First-principles data

Calculations on neutral antisite As on the N sublattice in B2NAs (P-4m2) (32-site supercell) with GFN1-xTB (tight binding) yield a calculated widest gap near the Fermi level of 1.854 eV and a calculated gap between filled and empty levels of 1.854 eV.
Calculations on N substituting for O (site 1 of 4) in Li2SrNb2O7 (Cmcm) (1 in 14) with HSE06 (remark: doubtful) yield a calculated widest gap near the Fermi level of 1.037 eV.
With HSE06, we obtain for neutral antisite W on the Mo sublattice (site 2 of 3) in WMo3Se2Te6 (Pm) (24-site supercell) a calculated widest gap near the Fermi level of 1.201 eV and a calculated gap between filled and empty levels of 1.201 eV.
Calculations on a neutral vacant In site (site 1 of 2) in ScIn2AlO6 (R3) (40-site supercell) with PBEsol yield a calculated widest gap near the Fermi level of 2.263 eV and a calculated gap between filled and empty levels of 0.000 eV.
Calculations on neutral antisite Al on the Ga sublattice in GaAlSbAs (R3m) (28-site supercell) with PBEsol yield a calculated widest gap near the Fermi level of 0.426 eV and a calculated gap between filled and empty levels of 0.426 eV.
Measurements on GaP (P63mc) find a band gap of 2.19 eV (nanostructure, film, 10 K, photoluminescence excitation). Calculations on In substituting for Ga in wurtzite GaP (P63mc) (1 in 18) with PBE0@PBE yield a calculated widest gap near the Fermi level of 2.752 eV and a calculated gap between filled and empty levels of 2.752 eV.
With HSEsol, we obtain for a substitutional Cl impurity at the O site (next to 2 Zn) in Sn3ZnO4 (Pmm2) (on 1 of 16 sublattice sites) a calculated widest gap near the Fermi level of 0.404 eV and a calculated gap between filled and empty levels of 0.000 eV.
Calculations on AlBNP (P3m1) with PBEsol+D3 yield a calculated widest gap near the Fermi level of 0.547 eV and a calculated gap between filled and empty levels of 0.547 eV.
With HSE06@PBE, we obtain for a neutral S-on-Se antisite in Zn2SSe (P-4m2) (32-atom cell) a calculated widest gap near the Fermi level of 2.687 eV and a calculated gap between filled and empty levels of 2.687 eV.
Calculations on ScGaAl2O6 (R3) with rSCAN yield a calculated widest gap near the Fermi level of 5.362 eV and a calculated gap between filled and empty levels of 5.362 eV.
Experiment gives undoped WO3 (P21/c) a band gap of 2.75 eV (crystalline). Calculations on a substitutional Ta impurity at the W site in tetragonal WO3 (P4/nmm) (on 1 of 8 sublattice sites) with PBE yield a calculated widest gap near the Fermi level of 0.906 eV and a calculated gap between filled and empty levels of 0.000 eV.
Measurements on TiO2 (Pbcn) find an optical gap of 3.18 eV (nanostructure, roughly, taken as an indirect gap, at an unstated temperature, by EELS and diffuse reflectance, on a nanocrystalline powder). Calculations on neutral interstitial Li in TiO2-II (Pbcn) (24-site supercell) with GFN1-xTB (tight binding) yield a calculated widest gap near the Fermi level of 1.987 eV and a calculated gap between filled and empty levels of 0.000 eV.